Formula & Space group & System & Method & Remark & Calculated minimum vertical band gap [eV] & measured \\
\hline
AsNbO$_{4}$ & Pna2$_{1}$ & [001] axis strained uniaxially by +0.8% & revPBE & - & 2.725 & - \\
ordered ZnSe$_{0.25}$S$_{0.75}$ & P$\bar{4}$3m & - & GGA-PBEsol & - & 1.788 & - \\
A-type lanthanum oxide & - & - & HSE06@PBE & - & 5.815 & La2O3 (C-form, Ia-3): optical gap = 5.6 eV (film, onset of strong absorption, UV absorption edge) \\
Pb$_{2}$GaSbO$_{6}$ & P4/mmm & - & HSE06@PBE & - & 1.938 & - \\
MgPbO$_{2}$ & P4mm & - & HSE06@PBE & - & 2.666 & - \\
cubic double perovskite Sr$_{2}$GaSbO$_{6}$ & - & - & GW (G₀W₀@PBE) & - & 2.697 & - \\
ordered Sn$_{0.2}$Si$_{0.8}$C & P3m1 & at p = 3 GPa & GFN1-xTB (tight binding) & - & 2.737 & - \\
ordered W$_{0.75}$Mo$_{0.25}$S$_{1.5}$Te$_{0.5}$ & Pm & biaxial ε$_{∥}$ = -0.75%, (001) plane & PBE0@PBE & - & 2.498 & - \\
Sr$_{2}$TiSnO$_{6}$ & P4mm & biaxial ε$_{∥}$ = +2.25%, (001) plane & GW (G₀W₀@PBEsol) & - & 5.071 & - \\
WSn$_{2}$ & P6$_{2}$22 & - & HSE03 & - & 0.722 & - \\
matlockite (PbFCl) & P4/nmm & - & GGA-PBEsol & - & 3.310 & band gap = 5.2 eV (single crystal, reflection spectroscopy) \\
KLuSn2O6 & Amm2 & at 1.5 GPa & optB88-vdW & - & 2.413 & - \\
AlB3N4 & Pmm2 & - & r2SCAN+D3(BJ) & - & 3.361 & - \\
Sn2Si3Ge5 & R3m & - & HSEsol & - & 0.227 & - \\
SnGe7Si4 & Cm & -0.75% biaxial strain in the (010) plane & GFN1-xTB (tight binding) & doubtful: the gap is so narrow that the bands may be crossed or inverted & 0.082 & - \\
4H-silicon carbide & P6$_{3}$mc & biaxial ε$_{∥}$ = +3%, (0001) plane & r²SCAN & - & 3.675 & unstrained SiC (cubic, F-43m): smallest direct gap = 6.0 eV (300 K) \\
KPb$_{2}$PCl$_{2}$ & P$\bar{6}$m2 & at p = 2 GPa & GGA-PBEsol & doubtful: the gap is so narrow that the bands may be crossed or inverted & 0.594 & - \\
ordered Mg$_{0.6}$Zn$_{0.4}$O & I4/mmm & - & LDA & - & 3.293 & - \\
Ga$_{2}$AlSbAs$_{2}$ & I$\bar{4}$m2 & - & GW (G₀W₀@PBEsol) & - & 1.021 & - \\
AsI3 & R-3 & +2% uniaxial strain along [1-100] & PBE0@PBE & - & 3.539 & - \\
BaCa$_{2}$Bi$_{2}$ & P$\bar{3}$m1 & - & GGA-PBE & - & 1.142 & - \\
beta-germanium nitride & - & - & HSE06@PBE & - & 3.631 & - \\
ZrTiO4 & Cmmm & +1.5% uniaxial strain along [001], other dimensions held & HSE & - & 3.719 & unstrained ZrTiO4 (alloy, Pbcn): band gap = 3.65 eV (diffuse reflectance at room temperature) \\
KYZr$_{2}$O$_{6}$ & P4/mmm & - & GGA-PBE & - & 2.968 & - \\